Calculated properties

* Ca6Ni2Zn3As6 in P-62m: r²SCAN+rVV10 formation enthalpy -0.90 eV atom⁻¹
* Ru2 Ta1 Ti1 in Fm-3m, No. 225: r²SCAN rigidity modulus 92 GPa, elastic modulus (E) 245 GPa
* Cs1 Ga1 Ge4 Se10 in I-4, No. 82: HSE computed Eg (direct) 2.94 eV, computed E_gap with SO coupling 2.84 eV
* Ca4 Re25 in I-43m, No. 217: r²SCAN rigidity modulus 103 GPa, elastic modulus (E) 274 GPa
* Ag1 Cs1 Hf1 Te3 in P2_1/m, No. 11: r²SCAN+rVV10 computed Eg (direct) 0.47 eV
* Ca1 Li4 Mg2 N6 Si2 in P-1, No. 2: r²SCAN magnetic moment per atom 0.00 μB/atom
* Lu2I2Cl in C2/m, (60-1) surface: r²SCAN+rVV10 surface formation energy 0.17 J/m2
* dipotassium sulfide in Pnma, No. 62: r²SCAN+rVV10 mean atomic volume 29.8 A^3/atom [measured: K2S (Fm-3m): volume = 33.65 Å³/atom (diffraction)]
* C1 Ti3 Zn3 in Fd-3m, No. 227: r²SCAN rigidity modulus 98 GPa, elastic modulus (E) 239 GPa
* La18 Pd15 Sn14 Zn1 in Amm2, No. 38: r²SCAN mean atomic volume 25.7 A^3/atom
* ErCuO2 in R-3m: HSE (remark: 4f moments left out) magnetic moment per atom 0.00 μB/atom
* K4 S5 Sc2 in P2_1/c, No. 14: r²SCAN+rVV10 mean atomic volume 25.9 A^3/atom
* Nb1 O5 V1 in Pnma, No. 62: r²SCAN formation enthalpy -2.61 eV atom⁻¹
* Fe1 Os1 Si4 in P4/mmm, No. 123, non-spin-polarized: r²SCAN formation enthalpy -0.17 eV atom⁻¹
* B1 Fe4 Ge2 in I4/mcm, No. 140: r²SCAN mean atomic volume 12.0 A^3/atom
* Pt8 Rh2 Si5 in I4/mmm, No. 139: r²SCAN mean atomic volume 15.1 A^3/atom